First-principles data

When AlZnSc2 (P4/mmm) (+1% (110) biaxial strain) is calculated with PBEsol (remark: without LO-TO splitting), the highest optical phonon frequency at Γ is 272 1/cm.

When NbZr2SiC4 (P3m1) is calculated with HSE06 (remark: without LO-TO splitting), the highest optical phonon frequency at Γ is 734 1/cm.

We ran rVV10 on PtZrHfS6 (P3m1) (+2.25% (0001) biaxial strain, out-of-plane dimension fixed) (remark: without LO-TO splitting) and found that its highest optical phonon frequency at Γ is 318 1/cm.

Measurements on unstrained MgGeO3 (R-3) find a highest zone-centre phonon of 719 cm⁻¹ (powder, 293 K, Raman spectroscopy). When post-perovskite MgGeO3 (Cmcm) (+2% biaxial strain in the (010) plane) is calculated with PBEsol (remark: without LO-TO splitting), the highest optical phonon frequency at Γ is 688 1/cm.

When Sn4PbSi3 (R3m) (on the lattice of Sn4GeSi3) is calculated with r²SCAN (remark: without LO-TO splitting), the highest optical phonon frequency at Γ is 473 1/cm.

When A15 Cr3Ge is calculated with r²SCAN (remark: without LO-TO splitting), the highest optical phonon frequency at Γ is 330 1/cm.

We ran PBEsol on Cu4Nb (I4/m) (remark: without LO-TO splitting) and found that its highest optical phonon frequency at Γ is 250 1/cm.

We ran rVV10 on WTe3Se8 (R-3m) (pressurized to 2 GPa) (remark: without LO-TO splitting) and found that its highest optical phonon frequency at Γ is 201 1/cm.

In the lab, MgV2O6 (C2/m) shows a highest zone-centre phonon of 925 cm⁻¹ (powder, Raman). We ran PBEsol on magnesium metavanadate (Amm2) (remark: without LO-TO splitting) and found that its highest optical phonon frequency at Γ is 1061 1/cm.

We ran r²SCAN on Ag5Zr (Cmmm) (in the ZrPd5 lattice) (remark: without LO-TO splitting) and found that its highest optical phonon frequency at Γ is 227 1/cm.

We ran PBEsol on Ta2Nb3CN4 (P-6m2) (remark: without LO-TO splitting) and found that its highest optical phonon frequency at Γ is 696 1/cm.

We ran PBEsol on W2SiGe (Pmmm) (remark: without LO-TO splitting) and found that its highest optical phonon frequency at Γ is 335 1/cm.

We ran SevenNet-l3i5 (machine-learned potential) on CaRu3B2 (P6/mmm) (remark: without LO-TO splitting) and found that its highest optical phonon frequency at Γ is 670 1/cm.

We ran r²SCAN on SnGe7Si4 (P1) (+1.6% (001) biaxial strain) (remark: without LO-TO splitting) and found that its highest optical phonon frequency at Γ is 456 1/cm.

We ran PET-OMAD-S (machine-learned potential) on In3AlSbAs3 (Pmm2) (on the lattice of In3AlSbP3) (remark: without LO-TO splitting) and found that its highest optical phonon frequency at Γ is 364 1/cm.

We ran PET-OMat-S (machine-learned potential) on In2MgSc3 (P4/mmm) (remark: without LO-TO splitting) and found that its highest optical phonon frequency at Γ is 252 1/cm.